Simulation summary

| compound | space group | case | method | result | lab value |
|---|---|---|---|---|---|
| MgZn3S4 | Cm | (010) surface, 7.7 Å film | HISS | calculated E_g 4.44 eV | Zn0.75Mg0.25S (alloy, P63mc): band gap 3.95 eV (film, 300 K, optical transmission) |
| Br2Cr | P42/mnm | (001) facet, t_film = 9.4 Å | PBEsol | largest local spin magnetic moment μ_spin 3.727 μB | - |
| α-AgO3V | - | (001) facet, t_film = 10.6 Å | rMS-RPBEl | ionisation energy 6.65 eV | - |
| ScTi2Ir9 | P4/mmm | - | PET-MAD-S 1.6 (machine-learned potential) | formation enthalpy -0.75 eV/atom | - |